Simulation summary

DFT-r2SCAN run on ScSb5O14 [No. 4] finished: density = 6.28 g/cm³, energy above competing phases = 2 meV/atom, cohesive energy = 4.58 eV/atom
DFT-r2SCAN run on KTl7U2O10 [No. 1] finished: energy above competing phases = 14 meV/atom
r²SCAN+U run on GaMoO3 [No. 12] finished: largest atomic moment = 1.72 μB, magnetisation = 0.00 T, lead of parallel spins over the best other order = -65 meV per magnetic atom
DFT-r2SCAN run on titanium(III) sulfide [No. 12] finished: formation energy = -1.62 eV/atom
r²SCAN+U+rVV10 run on MoB2O6 [No. 57] finished: volume = 12.4 Å³/atom
DFT-r2SCAN run on LiCo6Ni4 [No. 164] finished: bulk modulus = 176 GPa
DFT-r2SCAN run on HfSnB [No. 166] finished: net magnetic moment = 0.00 μB/atom
r²SCAN+U run on PbCo6F14 [No. 148] finished: volume = 11.3 Å³/atom
DFT-r2SCAN run on InAlO3 [R3c], (10-14) surface (remark: may be polar) finished: surface energy = 1.79 J/m2
the study of a defect (r²SCAN, against HSE06's band edges) run on Lu2S3 [Ia-3], Fe on Lu's site finished: defect's formation energy in mid-gap, under the growth that favours it = 1.04 eV
DFT-r2SCAN run on strontium zinc oxide [No. 122], (102) face (remark: perhaps lowered by a distortion) finished: surface energy = 0.87 J/m2
DFT-r2SCAN run on TmPt9Sb2 [No. 164] finished: formation energy = -0.48 eV/atom
DFT-r2SCAN run on Ba4Ir3O12 [No. 166] finished: largest atomic moment = 0.82 μB, magnetisation = 0.00 T, lead of parallel spins over the best other order = -33 meV per magnetic atom
DFT-r2SCAN run on NaHf2Al7Si [No. 129] finished: volume = 17.7 Å³/atom
DFT-r2SCAN run on YGeO [No. 129] finished: shear modulus = 46 GPa, Young's modulus = 119 GPa
DFT-r2SCAN run on Re2Al [No. 139] finished: theoretical band gap = 0.00 eV
r²SCAN+rVV10 run on Sc2ZrN2 [P-3m1], (0001) surface finished: surface energy = 1.70 J/m2
r²SCAN, from the Fermi surface run on Ta2IrAl3 [No. 6] finished: mean plasma frequency = 1.50 eV
DFT-HSE06 run on Ho2W3O12 [No. 167] (remark: 4f levels left out) finished: theoretical band gap = 6.18 eV
r²SCAN+rVV10 run on NaIn7Sb7 [No. 156] finished: volume = 33.5 Å³/atom
DFT-r2SCAN run on LiNi2Al [No. 225] finished: formation energy = -0.37 eV/atom
r²SCAN+rVV10 run on Ag4PbMg13In2Te20 [I-4], neutral Ag vacancy, Ag-rich finished: formation energy = 1.14 eV
DFT-HSE06 run on MgBeSn2P4 [No. 82] finished: theoretical band gap = 1.88 eV
QSGW run on MgBe2Te3 [Cmc21] finished: theoretical band gap = 4.12 eV
the study of a molecule's splitting in DFT (r²SCAN, on a path from the gas that only a learned potential relaxed) run on LiNiGe [No. 194], (0001) face (remark: on (0001)) finished: barrier to splitting gaseous H2S in r2SCAN = 0.00 eV
r²SCAN+rVV10 run on HgZn38PtTe40 [Pm] finished: energy above competing phases = 27 meV/atom, states at Fermi level = 0.08 per eV per atom
r²SCAN+rVV10 run on MgGa2Te2Se2 [No. 5] finished: net magnetic moment = 0.00 μB/atom
DFT-r2SCAN run on Ag13Ta12N11 [P-6m2] finished: volume = 13.4 Å³/atom
r²SCANh run on KBa15Sr7GdAs16 [No. 1] finished: theoretical band gap = 1.50 eV
DFT-HSE06 run on Na2Th8(CN2)5N8 [No. 166] finished: theoretical band gap = 2.86 eV
DFT-HSE06 run on NaCl-type calcium telluride finished: theoretical band gap = 2.33 eV; vs measured: optical gap 4.1 eV
r²SCAN+rVV10 run on K28H26O [No. 8] finished: density = 1.51 g/cm³, energy above competing phases = 14 meV/atom, cohesive energy = 1.97 eV/atom